{"formula": "mercury antimonide HgSb2", "sg": "I4122, #98", "xc": "optB88-vdW", "calculated bandgap energy [eV]": 0.0}
{"formula": "ordered In0.5Ga0.5P0.5As0.5", "sg": "Pmm2, #25", "case": "under uniaxial strain of -1.2% in the [001] direction", "xc": "TASK", "calculated bandgap energy [eV]": 1.4}
{"formula": "hafnium zirconium platinum sulfide HfZrPtS6", "sg": "P3m1, #156", "case": "(0001) biaxial strain, ε = +2.25%", "xc": "LDA", "calculated bandgap energy [eV]": 0.6}
{"formula": "Zr-Ta-Al compound Zr2Ta3Al", "sg": "Cmmm, #65", "xc": "PBEsol", "calculated bandgap energy [eV]": 0.0}
{"formula": "Ba-Ni compound BaNi", "sg": "P63/mmc, #194", "xc": "HSE03", "calculated bandgap energy [eV]": 0.0}
{"formula": "BaCuAgSnS3Se", "sg": "P1, #1", "xc": "evGW@r2SCAN", "calculated bandgap energy [eV]": 2.1}
{"formula": "ordered Mg0.5Cd0.5Se0.75S0.25", "sg": "P1, #1", "xc": "DD-r2SCANH", "calculated bandgap energy [eV]": 3.0}
{"formula": "chalcopyrite CuInTe2", "xc": "HSE06", "calculated bandgap energy [eV]": 1.0, "experiment": "band gap = 0.95 eV"}
{"formula": "Mg-Ag-Al compound MgAg2Al2", "sg": "C2/m, #12", "xc": "PBEsol", "calculated bandgap energy [eV]": 0.0}
{"formula": "Be3Hg2ZnS6", "sg": "P3m1", "xc": "LC-ωPBE", "calculated bandgap energy [eV]": 6.4}
{"formula": "RbAsF4", "sg": "C2, #5", "xc": "DD-RSH-CAM", "calculated bandgap energy [eV]": 9.4}
{"formula": "yttrium nickel telluride Y2Ni2Te", "sg": "P-6m2, #187", "case": "(0001) biaxial strain, ε = -1%", "xc": "HSEsol+SOC", "calculated bandgap energy [eV]": 0.0}